First-principles data

We ran G₀W₀@r2SCAN on Tl$_{3}$InS$_{4}$ in #164 (start: r²SCAN) and found that its smallest direct quasiparticle gap from G0W0 on top of r2SCAN is 1.51 eV and its energy difference between the lowest direct and fundamental quasiparticle gaps (G₀W₀, r²SCAN starting point) is 0.91 eV. When Rb2MnPdF6 in P4/mmm is calculated with r2SCAN+U fit to orders, Monte Carlo, the antiferromagnetic ordering temperature T_N by total-energy mapping is 320 K. We ran DFT-PBE on Gd$_{3}$Zr$_{2}$B$_{10}$ in #191 and found that its shear modulus of elasticity is 173 GPa and its elastic modulus is 395 GPa. We ran DFT-PBE on Y$_{4}$Pt$_{7}$Al$_{6}$ in #229 and found that its mean atomic volume is 18.2 Å3/atom. We ran DFT-r2SCAN on Na$_{2}$WReO$_{6}$ in #225 and found that its computed energy band gap is 0.00 eV. When BiScS$_{2}$I$_{2}$ in #11 is calculated with r2SCAN+D4, the ρ is 4.78 g cm⁻³ and the signed distance to the hull of all other phases (positive above) is 66 meV/atom. When LiCuAl2Se4 in Pc is calculated with DFT-r2SCAN, the heat of formation is -1.00 eV/atom. We ran r2SCAN+U+rVV10 on VBrF$_{2}$ in #141 and found that its ρ is 3.51 g cm⁻³. When MnMo$_{2}$O$_{4}$ in #166 is calculated with DFT-HSE06, the HSE06 band gap is 2.60 eV. We ran r2SCAN+rVV10 on triclinic CuWO$_{4}$ in #2 and found that its largest local moment is 0.68 μB and its volume magnetization μ$_{0M}$ is 0.00 T. In the lab, it shows an ordered moment of 0.67 μB (triclinic cuproscheelite, for Cu). When half-Heusler MnNiAs is calculated with the learned potential PET-OMATPES, at its own relaxed structure and not DFT's, the relaxed volume (MLIP only) is 14.73 Å3/atom, the ΔE$_{f}$ (MLIP-only relaxation) is -0.469 eV/atom and the distance to the convex hull for the structure optimised solely with a machine-learnt potential is -74 meV/atom. We ran DFT (LDA) on L12 Ni$_{3}$Ga and found that its heat of formation is -0.33 eV/atom. When K$_{2}$FeSbSe$_{4}$ in #2 is calculated with r2SCAN+rVV10, the computed lowest direct bandgap is 1.31 eV. We ran r2SCAN+rVV10 on CaRuCuAs$_{2}$ in #129 and found that its mean atomic volume is 17.4 Å3/atom. When K$_{2}$CuPdCl$_{6}$ in #4 is calculated with r2SCAN+rVV10 (remark: the magnetic order is undecided), the largest local moment is 0.58 μB, the volume magnetization μ$_{0M}$ is 0.05 T and the E(lowest non-FM order) − E(FM) is 0.0 meV per magnetic atom. When SiB$_{6}$ in #166 is calculated with DFT-PBE, the net magnetization is 0.00 μB/atom. When KNi$_{4}$F$_{12}$ in #148 is calculated with r2SCAN+U, the net magnetization is 0.29 μB/atom. When ScRe$_{2}$ in #227 is calculated with DFT-r2SCAN, the shear modulus of elasticity is 72.4 GPa and the elastic modulus is 197 GPa. We ran DFT-r2SCAN on Hf$_{4}$Fe$_{5}$Co$_{2}$Ni in #3 and found that its heat of formation is -0.27 eV/atom. We ran DFT-r2SCAN on Be3SiB2 in I-42d and found that its net magnetization is 0.00 μB/atom. We ran DFT-r2SCAN on Sr$_{2}$Mg$_{2}$Mn$_{2}$Sn$_{3}$ in #107 and found that its largest local moment is 4.24 μB, its volume magnetization μ$_{0M}$ is 0.00 T, its absolute spin polarisation at the Fermi level is 0.0 % and its E(lowest non-FM order) − E(FM) is -179 meV per magnetic atom. We ran r2SCAN+rVV10 on NaTlI$_{2}$ in #140 and found that its heat of formation is -1.05 eV/atom. We ran r2SCAN+rVV10 on Zn$_{2}$BeMoN$_{4}$ in #7 and found that its ρ is 5.59 g cm⁻³, its signed distance to the hull of all other phases (positive above) is 16 meV/atom and its cohesive energy is 4.63 eV/atom. When Cs$_{2}$MnF$_{4}$ in #139 is calculated with DFT-HSE06, the HSE06 band gap reduction on ferromagnetic spin alignment is 0.73 eV and the FM-state bandgap (HSE06) is 4.49 eV. When YMgFe2S4 in Ima2 is calculated with DFT-r2SCAN, the largest local moment is 3.24 μB, the volume magnetization μ$_{0M}$ is 0.00 T and the E(lowest non-FM order) − E(FM) is -5 meV per magnetic atom. When Ti$_{2}$Cu$_{4}$Al in #166 is calculated with DFT-r2SCAN, the heat of formation is -0.21 eV/atom. When Cs$_{2}$FeCl$_{4}$ in #139 is calculated with r2SCAN+U+rVV10, the ρ is 3.59 g cm⁻³ and the signed distance to the hull of all other phases (positive above) is 4 meV/atom. We ran DFT-HSE06 on K$_{3}$NaO$_{2}$ in #129 and found that its computed energy band gap is 3.16 eV. We ran DFT-r2SCAN on NiCu$_{2}$ in #71 and found that its shear modulus of elasticity is 70 GPa and its elastic modulus is 186 GPa. We ran DFT-PBE on Ca$_{4}$Bi$_{2}$Sb in #140 and found that its mean atomic volume is 33.1 Å3/atom. We ran DFT-r2SCAN on FeB$_{2}$ in #191 and found that its heat of formation is -0.02 eV/atom. When UZrPN$_{2}$ in #156 is calculated with DFT-r2SCAN, the ρ is 8.33 g cm⁻³, the signed distance to the hull of all other phases (positive above) is 13 meV/atom, the cohesive energy is 6.42 eV/atom and the Fermi-level density of states is 0.18 per eV per atom.